First-principles data

According to DFT-r2SCAN, Gd2Hf2O7 (Fd-3m) has a calculated E_gap of 4.0 eV. According to DFT-HSE06, hexagonal perovskite BaNiO3 has a calculated E_gap of 3.2 eV. At the DD-RSH-CAM with spin-orbit coupling level, Ag2GeO3 (No. 19) shows a calculated E_gap of 2.1 eV. Experiment gives Ag2GeO3 (phase not stated) a band gap of 1.8 eV. At the GW (G0W0 from r2SCAN) level, O5Sc2Ti (No. 36) shows a calculated E_gap of 5.5 eV. According to DD-RSH-CAM with spin-orbit coupling, Ga2HgSe3 (No. 11) has a calculated E_gap of 2.4 eV. At the G0W0 with spin-orbit coupling level, chalcopyrite AgAlS2 shows a calculated E_gap of 3.4 eV. In experiments on it, the band gap is 3.13 eV (single crystal, room-temperature gap). At the DFT-HSE06 level, ZnPdP2O7 (Imma) shows a calculated E_gap of 2.1 eV. At the DFT-HSE06 level, orthorhombic Cu2S4SiZn shows a calculated E_gap of 2.7 eV. In the lab, it shows a band gap of 3.1 eV (wurtz-stannite, indirect, E parallel to c, extrapolated to 0 K). At the DFT-HSE06 level, AgAsIn2Te2 (No. 119) shows a calculated E_gap of 0.5 eV. According to DFT-HSE06, Ba3In2WO9 (P-3m1) has a calculated E_gap of 4.0 eV. At the r2SCAN+D4 level, Bi2ClIS2 (No. 25) shows a calculated E_gap of 1.6 eV. At the DFT-r2SCAN level, SrAg2Al3 (P6/mmm) shows a calculated E_gap of 0.0 eV. According to DFT-HSE06, MoO6V3 (No. 5) has a calculated E_gap of 2.0 eV. According to DFT-HSE06, CdCsLaS3 (No. 63) has a calculated E_gap of 3.6 eV. According to DFT-r2SCAN, Mo3NNi2 (No. 213) has a calculated E_gap of 0.0 eV. At the DD-r2SCANH with spin-orbit coupling level, scheelite-type BaMoO4 shows a calculated E_gap of 7.0 eV. In experiments on it, the optical gap is 4.47 eV (scheelite, powder, ball-milled 30 min at 850 rpm, crystallite size 27 nm, UV-Vis absorption). At the DFT-HSE06 level, CdGa2N4Sn (No. 121) shows a calculated E_gap of 1.4 eV. At the DFT-HSE06 level, O9ScTa3 (No. 15) shows a calculated E_gap of 5.4 eV. According to r2SCAN+rVV10, K3SbS4 (Cmc21) has a calculated E_gap of 2.7 eV. At the HSE06+D3 level, O32Se15Sn (No. 8) shows a calculated E_gap of 4.3 eV. According to DFT-HSE06, La2GaN3 (C2/c) has a calculated E_gap of 2.6 eV. According to DFT-r2SCAN, Ba5ScO6 (C2/m) has a calculated E_gap of 0.0 eV. According to DFT-r2SCAN, Ba5Ga4Se10 (C2) has a calculated E_gap of 2.2 eV. According to DFT-HSE06, AgIn3P2Te2 (No. 115) has a calculated E_gap of 0.7 eV. At the DD-r2SCANH with spin-orbit coupling level, BiK3Te3 (No. 198) shows a calculated E_gap of 2.2 eV. According to HSE06 with spin-orbit coupling, Ca3Ga2P4 (No. 15) has a calculated E_gap of 1.7 eV. At the DFT-HSE06 level, CuRb3Se2 (No. 167) shows a calculated E_gap of 2.9 eV. According to DFT-r2SCAN, IrMn2 (No. 139) has a calculated E_gap of 0.0 eV. At the DFT-HSE06 level, Cd2HgMgTe4 (No. 82) shows a calculated E_gap of 1.6 eV. At the an optimally tuned hybrid with spin-orbit coupling level, CuPt-ordered AlAs2Ga shows a calculated E_gap of 1.8 eV. According to DFT-HSE06, AsS6Sb3 (No. 160) has a calculated E_gap of 0.6 eV. At the DFT-HSE06 level, MoO4Zn (No. 13) shows a calculated E_gap of 3.5 eV. Experiment gives MoO4Zn (P2/c) an optical gap of 3.17 eV (at an unstated temperature, by optical absorption, on a powder of microcrystals).